{"formula": "ZnCd2S2Se", "sg": "No. 156", "case": "In on the Zn site (In_Zn), substituted fraction x = 1/4", "xc": "DFT (PBE)", "calculated width of the largest electronic gap close to E_F [eV]": 0.334, "calculated gap between the highest occupied and lowest unoccupied levels [eV]": 0.000}
{"formula": "WSSe", "case": "sheet", "xc": "hybrid DFT (HSE06)", "calculated width of the largest electronic gap close to E_F [eV]": 2.253, "calculated gap between the highest occupied and lowest unoccupied levels [eV]": 2.253}
{"formula": "In2Ge2O7", "sg": "Fd-3m", "xc": "HSE06@PBE", "calculated width of the largest electronic gap close to E_F [eV]": 3.007, "calculated gap between the highest occupied and lowest unoccupied levels [eV]": 3.007, "observed": "In2Ge2O7 (C2/m): band gap = 4.43 eV"}
{"formula": "ordered Mg0.75Zn0.25O", "sg": "No. 12", "xc": "RPBE", "calculated width of the largest electronic gap close to E_F [eV]": 3.168, "calculated gap between the highest occupied and lowest unoccupied levels [eV]": 3.168}
{"formula": "rock-salt SnTe", "sg": "Fm-3m", "xc": "hybrid DFT (HSE06)", "calculated width of the largest electronic gap close to E_F [eV]": 0.253, "calculated gap between the highest occupied and lowest unoccupied levels [eV]": 0.253, "observed": "band gap = 0.18 eV"}
{"formula": "GeSi2O6", "sg": "No. 5", "case": "neutral Ge vacancy (V_Ge), periodic cell with 36 atoms", "xc": "HSEsol", "calculated width of the largest electronic gap close to E_F [eV]": 3.025, "calculated gap between the highest occupied and lowest unoccupied levels [eV]": 2.929, "net spin magnetic moment per cell [Bohr magnetons]": 4, "highest spin moment of any atom [Bohr magnetons]": 0.691}
{"formula": "ordered InSe0.5S0.5", "case": "two-dimensional (2D) nanosheet", "xc": "DFT (r2SCAN)", "calculated width of the largest electronic gap close to E_F [eV]": 2.263, "calculated gap between the highest occupied and lowest unoccupied levels [eV]": 2.263}
{"formula": "AgP2BiSe6", "case": "neutral P vacancy (V_P) (site 1 of 2) in a sheet, periodic cell with 30 atoms", "xc": "DFT (PBE)", "calculated width of the largest electronic gap close to E_F [eV]": 0.618, "calculated gap between the highest occupied and lowest unoccupied levels [eV]": 0.000}
{"formula": "ordered Sn1.5GeSi0.5N4", "sg": "No. 6", "case": "vanadium on the Sn site (site 3 of 3), substituted fraction x = 1/9", "xc": "DFT (r2SCAN)", "calculated width of the largest electronic gap close to E_F [eV]": 1.001, "calculated gap between the highest occupied and lowest unoccupied levels [eV]": 0.585}
{"formula": "MgZnO2", "sg": "P4/mmm", "case": "Sb substituting for Zn, under +3% of biaxial strain in the (001) plane, 1 in 8", "xc": "DFT (PBE)", "calculated width of the largest electronic gap close to E_F [eV]": 0.814, "calculated gap between the highest occupied and lowest unoccupied levels [eV]": 0.000, "observed": "Mg0.5Zn0.5O (alloy): band gap = 4.5 eV (film)"}
{"formula": "Ge3N4", "sg": "I-43d", "xc": "DFT (LDA)", "calculated width of the largest electronic gap close to E_F [eV]": 1.983, "calculated gap between the highest occupied and lowest unoccupied levels [eV]": 1.983}
{"formula": "SnSi3O8", "sg": "Immm", "case": "neutral O vacancy (site 2 of 3), 36-atom cell", "xc": "PBE0@PBE", "calculated width of the largest electronic gap close to E_F [eV]": 5.076, "calculated gap between the highest occupied and lowest unoccupied levels [eV]": 5.076}
{"formula": "InLiAsCl", "sg": "No. 160", "case": "I on the Cl site (I_Cl), substituted fraction x = 1/7", "xc": "GLLB-SC", "calculated width of the largest electronic gap close to E_F [eV]": 1.700, "calculated gap between the highest occupied and lowest unoccupied levels [eV]": 1.700}
{"formula": "Cs4TiGeCl12", "sg": "R-3m", "xc": "hybrid DFT (HSE06)", "calculated width of the largest electronic gap close to E_F [eV]": 3.672, "calculated gap between the highest occupied and lowest unoccupied levels [eV]": 3.672}
{"formula": "B3 AlSb", "case": "neutral Al vacancy (V_Al), periodic cell with 32 atoms", "xc": "DFT (PBE)", "calculated width of the largest electronic gap close to E_F [eV]": 0.926, "calculated gap between the highest occupied and lowest unoccupied levels [eV]": 0.000, "observed": "undoped AlSb (zincblende, F-43m): band gap = 1.58 eV (300 K)"}
{"formula": "TiMgO3", "case": "As on the O site (As_O) in a sheet, substituted fraction x = 1/18", "xc": "DFT (r2SCAN)", "calculated width of the largest electronic gap close to E_F [eV]": 1.522, "calculated gap between the highest occupied and lowest unoccupied levels [eV]": 1.522}
{"formula": "ReNaO4", "sg": "No. 15", "case": "neutral Na vacancy (V_Na), periodic cell with 24 atoms", "xc": "DFT (LDA)", "calculated width of the largest electronic gap close to E_F [eV]": 3.486, "calculated gap between the highest occupied and lowest unoccupied levels [eV]": 0.000}
{"formula": "BaSb2O6", "sg": "No. 162", "case": "neutral H interstitial defect (H_i), periodic cell with 27 atoms", "xc": "DFT (r2SCAN)", "calculated width of the largest electronic gap close to E_F [eV]": 3.418, "calculated gap between the highest occupied and lowest unoccupied levels [eV]": 0.000}
{"formula": "Al4P2AsSb", "sg": "P-42m", "xc": "SCAN", "calculated width of the largest electronic gap close to E_F [eV]": 0.855, "calculated gap between the highest occupied and lowest unoccupied levels [eV]": 0.855}
{"formula": "ordered In0.5Ga0.5P0.75As0.25", "sg": "No. 35", "case": "neutral As on the In site (As_In), periodic cell with 32 atoms", "xc": "WC", "calculated width of the largest electronic gap close to E_F [eV]": 0.210, "calculated gap between the highest occupied and lowest unoccupied levels [eV]": 0.210}
{"formula": "ordered Cs0.5K0.5Cl", "sg": "No. 11", "case": "neutral Cl vacancy (V_Cl) (7-fold site), periodic cell with 32 atoms", "xc": "hybrid DFT (HSE06)", "calculated width of the largest electronic gap close to E_F [eV]": 4.762, "calculated gap between the highest occupied and lowest unoccupied levels [eV]": 0.303, "net spin magnetic moment per cell [Bohr magnetons]": 1, "highest spin moment of any atom [Bohr magnetons]": 0.023}
{"formula": "ordered W0.5Mo0.5S1.5Te0.5", "case": "two-dimensional (2D) nanosheet", "xc": "hybrid DFT (HSE06)", "calculated width of the largest electronic gap close to E_F [eV]": 2.017, "calculated gap between the highest occupied and lowest unoccupied levels [eV]": 2.017}
{"formula": "GeAs5Te9", "sg": "No. 8", "case": "intermediate pair configuration", "xc": "rVV10", "calculated width of the largest electronic gap close to E_F [eV]": 0.259, "calculated gap between the highest occupied and lowest unoccupied levels [eV]": 0.000}
{"formula": "ordered Hf0.5Zr0.5SiO4", "sg": "No. 119", "case": "neutral O vacancy (V_O) (site 1 of 2), periodic cell with 36 atoms", "xc": "HSE06@PBE", "calculated width of the largest electronic gap close to E_F [eV]": 4.172, "calculated gap between the highest occupied and lowest unoccupied levels [eV]": 4.172}
{"formula": "stishovite (SiO2)", "sg": "P42/mnm", "case": "Ag substituting for Si, 1 in 8", "xc": "PBEsol+D3", "calculated width of the largest electronic gap close to E_F [eV]": 3.557, "calculated gap between the highest occupied and lowest unoccupied levels [eV]": 0.000, "observed": "undoped SiO2 (P42/mnm): optical gap = 8.75 eV (single crystal, 290 K, optical absorption threshold)"}
{"formula": "WMoS2Se2", "sg": "P3m1", "xc": "HSE03", "calculated width of the largest electronic gap close to E_F [eV]": 1.137, "calculated gap between the highest occupied and lowest unoccupied levels [eV]": 1.137, "observed": "WMoS2Se2 (alloy, P63/mmc): optical gap = 1.74 eV (nanostructure, UV-Vis absorbance)"}
{"formula": "Zn2MgO3", "sg": "No. 44", "case": "Mn on the Zn site (Mn_Zn), doped with 10% manganese", "xc": "SCAN", "calculated width of the largest electronic gap close to E_F [eV]": 0.832, "calculated gap between the highest occupied and lowest unoccupied levels [eV]": 0.832, "observed": "Zn2MgO3 (alloy, P63mc): band gap = 3.99 eV (film, optical transmission)"}
{"formula": "WO3", "sg": "No. 113", "xc": "DFT (PBE)", "calculated width of the largest electronic gap close to E_F [eV]": 1.189, "calculated gap between the highest occupied and lowest unoccupied levels [eV]": 1.189, "observed": "WO3 (P21/c): band gap = 2.7 eV"}
{"formula": "CdBeSSe", "sg": "No. 160", "xc": "DFT (LDA)", "calculated width of the largest electronic gap close to E_F [eV]": 1.825, "calculated gap between the highest occupied and lowest unoccupied levels [eV]": 1.825}
{"formula": "SnSi5C6", "sg": "No. 156", "xc": "LDA (VWN)", "calculated width of the largest electronic gap close to E_F [eV]": 0.904, "calculated gap between the highest occupied and lowest unoccupied levels [eV]": 0.904}
{"formula": "BiNbLi2O6", "sg": "No. 146", "xc": "HSE06@PBE", "remark": "doubtful", "calculated width of the largest electronic gap close to E_F [eV]": 2.786}
{"formula": "NaGe3P3", "sg": "No. 26", "case": "Ca on the Na site (Ca_Na), substituted fraction x = 1/4", "xc": "DFT (PBEsol)", "calculated width of the largest electronic gap close to E_F [eV]": 0.791, "calculated gap between the highest occupied and lowest unoccupied levels [eV]": 0.000, "observed": "undoped NaGe3P3 (Pmc21): optical gap = 2.06 eV (at an unstated temperature, by diffuse reflectance)"}